DFT results

| Formula | Symmetry | Theory | Remark | E_f [eV/atom] | experimental value |
|---|---|---|---|---|---|
| Mo3S2Se4 | P-3m1 | LAK | doubtful: it includes the strain energy of another functional's geometry | -0.47 | - |
| K6H4IBr | C2/m | PET-OMat-S (machine-learned potential) | - | -0.68 | - |
| ZrHf2Ru3 | P4/mmm | optB88-vdW | doubtful: it includes the strain energy of another functional's geometry | -0.77 | - |
| MnRe2FeB4 | Pm | GGA-PBEsol | - | -0.35 | - |
| In2Te5 | C2/m | HSE06+D3(BJ) | - | -0.26 | In2Te5 (phase not stated): formation enthalpy -175.3 kJ/mol (298.15 K) |
| RaBaSe2 | R-3m | r²SCAN | - | -2.32 | - |
| OsSb2 | Pnnm | DFT-LDA | doubtful: it includes the strain energy of another functional's geometry | -0.01 | formation enthalpy -0.0767 eV/atom (powder, high-temperature direct synthesis calorimetry) |
| Rb2MnSnS4 | I-42m | r²SCAN | - | -1.12 | - |
| Ta5Al | Cmmm | PET-OMat-S (machine-learned potential) | - | -0.07 | - |
| VSiGe | P3212 | MACE-MPA-0 (machine-learned potential) | - | -0.30 | - |
| CsRb2KAu2Bi2 | Pm | mBEEF | - | -0.55 | - |
| InPdAu6 | I4/mmm | TM | - | -0.16 | - |
| Ta2NbIr | P42/mmc | r2SCAN+SOC | - | -0.54 | - |
| Hf2ZrCu | P4/mmm | r²SCAN | - | -0.07 | - |
| ZrSn2S2Se4 | P3m1 | DFT-LDA | - | -0.75 | - |
| Cd2HgZnS4 | P-4m2 | AM05 | doubtful: it includes the strain energy of another functional's geometry | -0.50 | - |